SrMgPd (Pnma)
functional: DFT-r2SCAN
volume per atom: 25.0 Å³ per atom

VWNi2B2 (Cm)
functional: DFT-r2SCAN
formation energy from the elements: -0.49 eV per atom

Ti₅Ge₃ (I4/mcm)
functional: DFT-PBEsol
volume per atom: 15.5 Å³ per atom
measured: Ti5Ge3 (P63/mcm): volume 16.06 Å³/atom (diffraction)

In₂GaO₄(OH) (Pmn2₁)
functional: DFT-HSE06
computed VBM–CBM gap: 3.11 eV

MgBe₃Te₄ (Pmn2₁), carriers: holes
functional: HSE06 with spin-orbit coupling where it matters, averaged at 300 K, over all directions
average hole effective mass (HSE06): 0.48 mₑ

TiAs2O5 (P21)
functional: DFT-HSE06
volume per atom: 21.2 Å³ per atom

Ti2Fe3Zn (P-3m1)
functional: DFT-r2SCAN
B0: 119 GPa

Cu18MnIn9Ga7HfO36 (P3m1)
functional: DFT-r2SCAN
volume per atom: 12.5 Å³ per atom

Li₃Cd₂₀SbSe₂₄ (R3)
functional: r2SCAN+rVV10
formation energy from the elements: -0.72 eV per atom

MoGeSi (P4/nmm)
functional: DFT-r2SCAN
ρ_calc: 7.19 g/cm³
atomization energy per atom: 4.86 eV per atom
total density of states (TDOS) at EF: 0.123 per eV per atom

Ni₃Si₄O₁₂ (P-1)
functional: r2SCAN+U
shear modulus: 29 GPa
elastic modulus: 70 GPa

Ti₃Cu₂ZnAl₆ (P4/mmm), (113) surface plane
functional: RPBE
ΔE_H (RPBE): -0.47 eV

PbGaF₇ (P2₁)
functional: DFT-r2SCAN
ε∞ (r2SCAN): 2.84

Sr₅Mg₂₄Si₁₈ (Cmmm)
functional: DFT (LDA)
volume per atom: 21.4 Å³ per atom

Sr₃Ag₂S₄ (R-3m)
functional: derived from HSE06, and from the study of doping limits (r2SCAN+rVV10, against HSE06's band edges)
energy difference between the n-type and p-type doping limits: 1.33 eV

Lu₂Y₃Ge₅ (Cmcm)
functional: DFT-r2SCAN
B0: 87 GPa

Cs₂PrTe₂I (P-3m1), (01-12) surface plane, against: GaAs
functional: HSE06, as a correction to r2SCAN+rVV10
remark: 4f levels left out
ionization potential from the HSE06 hybrid functional: 4.74 eV
E_vac − EC (HSE06): 2.51 eV

Ca₄Ta₂O₉ (P2₁/c)
functional: a hybrid's calculation of manganese's light (HSE06 ΔSCF on r2SCAN+U's structure, scaled to measurement)
Mn²⁺ photoluminescence (PL) energy: 1.87 eV

CuTaW₃Mo₃S₁₄ (R3)
functional: r2SCAN+rVV10
formation energy from the elements: -0.95 eV per atom

Y2In4O9 (P-3c1)
functional: DFT-HSE06
computed min. direct gap: 3.83 eV

Sr₁₅SiO₁₆ (R3m), neutral Sr-site vacancy
functional: DFT-r2SCAN
total magnetic moment change ΔM upon vacancy formation: 0.00 μB

SrScHf₂N₄ (C2/m)
functional: DFT-r2SCAN
formation energy from the elements: -1.78 eV per atom

Ni₆IrZn₃Ga₂ (P1)
functional: DFT-r2SCAN
ρ_calc: 10.26 g/cm³
decomposition energy (negative if stable): 28 meV/atom
atomization energy per atom: 4.04 eV per atom
total density of states (TDOS) at EF: 0.44 per eV per atom

Hf3Pb2N2 (P63/mmc)
functional: DFT-r2SCAN
net magnetization: 0.00 μB/atom